Calculated properties

formula, space group, case, theory, remark, enthalpy of formation [eV/atom], lab value
NiTe2, R-3m, -, rVV10, -, -0.13, "NiTe2 (P-3m1): formation enthalpy -21 kcal/mol, or -0.304 eV/atom (298 K)"
Hg2Ge2PAs3, C2, C2 order with 42% unlike pairs, DFT-r2SCAN, -, 0.01, -
ZrMoS4, C2/m, -, rev-vdW-DF2, -, -1.15, -
TaW3Se8, P-6m2, -, rev-vdW-DF2, -, -0.61, -
intermetallic Pt2NiAgCo8, "P2/m, #10", -, MACE-MPA-0 (machine-learned potential), -, 0.08, -
CdIrLi2, I4/mmm, -, PET-OMat-S (machine-learned potential), -, -0.10, -
Pb4CdS3Se2, "I4mm, #107", -, revTPSS, doubtful: it includes the strain energy of another functional's geometry, -0.54, -
Sr2ZnN2O8, "C2/m, #12", -, DFT-r2SCAN, -, -1.35, -
Zr2ScRh3, Immm, -, DFT-PBEsol, -, -0.83, -
intermetallic IrPt, "I41/amd, #141", -, DFT-PBEsol, -, 0.07, -
intermetallic Y3Pd3Al2Cd, "Amm2, #38", -, DFT-r2SCAN, -, -0.87, -
C9Si7, "P3m1, #156", -, OFR2, doubtful: it includes the strain energy of another functional's geometry, 0.48, -
Al5GaAs5Se, "P1, #1", -, r2SCAN+SOC, doubtful: it includes the strain energy of another functional's geometry, -0.32, -
uranium arsenide, "P63/mmc, #194", B4-type starting model, DFT-HSE06, -, -1.15, "UAs (Fm-3m): formation enthalpy -234.3 kJ/mol (298.15 K, National Bureau of Standards selected thermochemical value)"
V2Ta3Si4, P21/c, -, GAM, doubtful: it includes the strain energy of another functional's geometry, -0.96, -
Cr2GaN, R3m, spins ferromagnetic, SOGGA, -, -0.43, -
In2SSe2, "Cc, #9", -, optB88-vdW, -, -0.60, -
SrCaFeGeO6, F-43m, -, DFT-HSE06, doubtful: it includes the strain energy of another functional's geometry, -2.13, -
MgCu2SiSSe3, "P1, #1", P1 atomic arrangement with 50% mixed pairs, DFT-r2SCAN, -, -0.68, -
Mo6PtNi2, P-3m1, -, DFT-r2SCAN, doubtful: it includes the strain energy of another functional's geometry, 0.25, -
diphosphorus trisulfide, "Pnma, #62", -, PBEsol+D3, doubtful: it includes the strain energy of another functional's geometry, -0.28, P2S3 (phase not stated): formation enthalpy -19.2 kcal/mol (relative to white phosphorus)
platinum silver phosphide Pt5AgP, "P4/mmm, #123", -, PET-OMat-S (machine-learned potential), -, -0.20, -
ferroelectric perovskite cadmium titanate, "Pna21, #33", -, DFT-r2SCAN, -, -2.55, CdTiO3 (phase not stated): formation enthalpy -1231.8 kJ/mol (298 K)
Ag2YGaGeO6, "C2, #5", -, DFT (LDA), doubtful: it includes the strain energy of another functional's geometry, -1.89, -